Simulation summary

Formula; Space group; System; expt.; Theory; Remark; Result
TiHfO4; Cmmm; +1.6% biaxial strain in the (001) plane; -; DFT (PBEsol); -; "hole mass (harmonic mean over directions) 2.336 m_e; energy relative to the unstrained cell 6.402 meV/atom; mean in-plane stress, positive in tension 5.752 GPa"
rhombohedral Ga₃Al₂P₄As; R3m; -; -; PET-OMAD-S (machine-learned potential); -; formation energy -0.44 eV/atom
tetragonal SnHfO₄; I4₁/a; -; -; DFT (PBEsol); -; "density 8.939 g/cm³; mean distance to the nearest neighbour 2.011 Å; lattice constant a 5.059 Å"
rhombohedral ordered Ga₀.₂Al₀.₈As; R3m; +1% (11-20) biaxial strain; -; PET-OMat-S (machine-learned potential); -; "energy relative to the unstrained cell 2.098 meV/atom; mean in-plane stress, positive in tension 1.396 GPa"
orthorhombic RuIrCo; Imm2; -2.4% [001] uniaxial strain; -; DFT (PBE); -; "density of states within about 0.2 eV of the Fermi level 1.130 states/eV per atom; mean Fermi velocity 3.877 10⁵ m/s; spin polarisation near the Fermi level -19.44 %; largest spin moment on one atom 0.913 μB; energy relative to the unstrained cell 12.28 meV/atom; uniaxial stress, positive in tension -12.77 GPa"
tetragonal SrMg₂N₂; P4mm; -1.5% strain along the [100] axis, no transverse cell relaxation; -; AM05; -; mean electron effective mass 0.22 m_e
hexagonal NaNbO₂; P6₃/mmc; -; volume = 11.01 Å³/atom (diffraction); PET-OMat-S (machine-learned potential); -; volume 11.5 Å³/atom
orthorhombic SnGe₂S₃; Immm; -; -; PET-OMat-S (machine-learned potential); -; formation energy -0.26 eV/atom
Bi7As3; Cm; -; -; DFT-LDA; -; lowest optical phonon at the zone centre (negative if imaginary) 29.82 cm⁻¹
monoclinic LiZn₂O₃; C2/c; -2.4% [010] uniaxial strain; -; r2SCAN+D3(BJ); doubtful; density of states within about 0.4 eV of the Fermi level 0.522 states/eV per atom
rhombohedral BaSnS₂; R-3m; at the lattice parameters of PbSnS₂; unstrained BaSnS2 (monoclinic, P21/c): band gap = 2.4 eV; PBE0; -; calculated band gap 2.35 eV
Ta2VC3; C2/m; Immm order; -; SCAN; -; density of states within about 0.4 eV of the Fermi level 0.440 states/eV per atom